DFT results

Sr₂LaFe₃O₉ in P3̄m1, trigonal by SOGGA => formation energy from the elements -2.23 eV per atom
VTiTaO₆ in P4₂nm, tetragonal by DFT-PBEsol => formation energy from the elements -2.81 eV per atom
CsOsF₆ (cesium hexafluoroosmate(V)) in R3̄, rhombohedral by GAM => V/N 18.9 A^3/atom
Ti₄AlAsN₂ in P6̄m2, hexagonal by PET-MAD-S 1.6 (machine-learned potential) => frequency of the lowest Γ-point optical mode (negative values denote imaginary frequencies) 122.9 cm-1
NaSr₂TlCl₆ in R3, rhombohedral by PET-OMAD-S (machine-learned potential) => V/N 30.7 A^3/atom
TiMoSi₂C₄ in P3m1, trigonal, at 4 GPa by DFT-PBEsol => V/N 11.3 A^3/atom
MgGa2O4 in Cmcm by WC (remark: doubtful) => harmonic mean of the directional hole effective masses 1.549 m_0
NaAg₃ZrTe₄ in P4̄3m, cubic by DFT-PBEsol => harmonic mean of the directional hole effective masses 0.463 m_0, G_VRH 5.59 GPa, Young's modulus E in the Hill approximation 15.86 GPa, C11 48.75 GPa, C12 24.71 GPa
CaScTaPt₂ in I4̄m2, tetragonal by WC => V/N 21.3 A^3/atom
VWRhNi in Pmmm, orthorhombic by hybrid DFT (HSE06) => computed band gap 0.00 eV
Ni2In-type MnCoGe, +2.4% isotropic strain within the (101̄0) plane by PBEsol+SOC => density of states within about 0.2 eV of the Fermi energy 0.876 states/eV per atom, maximum spin magnetic moment on a single atom 3.087 μB, magnitude of the largest atomic orbital magnetic moment 0.018 μB [lab value: MnCoGe (hexagonal Ni2In-type, P63/mmc): ordered moment 2.4 μB (for Mn, NMR)]
ordered Si₀.₁Ge₀.₉ in I4̄m2, tetragonal, uniaxial strain ε = -0.8% along [110] by DFT (r2SCAN) (remark: without LO-TO splitting) => highest optical phonon frequency at Γ 400 cm-1
Hf₂N₂S in Immm, orthorhombic by DFT-PBEsol => formation energy from the elements -1.85 eV per atom
HfAu₂Cu in P4/mmm, tetragonal by hybrid DFT (HSE06) => computed band gap 0.00 eV
Cu2GeO3 in Cc by DFT (r2SCAN) => a 5.480 Å, unit cell dimension b 10.65 Å, lattice parameter c 5.365 Å, density ρ 5.518 g cm⁻³, average nearest-neighbor distance 1.814 Å, conventional unit cell angle β 107.8 deg
Ca2MoSeO8 in I-4 by hybrid DFT (HSE06) => computed band gap 5.35 eV
Ca₂LaNbO₆ in R3, rhombohedral, +1% isotropic strain within the (0001) plane by r2SCAN+rVV10 => E_strain 2.222 meV per atom, ⟨σ_∥⟩ (tension positive) 2.493 GPa
RbAgTiF₆ in P312, trigonal by r2SCAN+D3(BJ)-ATM => V/N 18.4 A^3/atom
TaMo₂N in C2/m, monoclinic by DFT (r2SCAN) => V/N 13.5 A^3/atom
KGaGeSe₂S₂ in C2, monoclinic by HISS => effective mass of electrons 0.43 m_0
VTa₂Nb₂ in P1̄, triclinic by optPBE-vdW => V/N 17.4 A^3/atom
Ba₂SrCaC₄O₁₂ in Pm, monoclinic by DFT-PBEsol => formation energy from the elements -2.35 eV per atom
Ca4H6BrCl in C2/m, +0.75% biaxial strain in the (010) plane by r2SCAN+D3(BJ) => computed lowest direct band-gap energy E_dir 2.327 eV
Ba2Ga3Si in P6/mmm by DFT (r2SCAN) => V/N 27.8 A^3/atom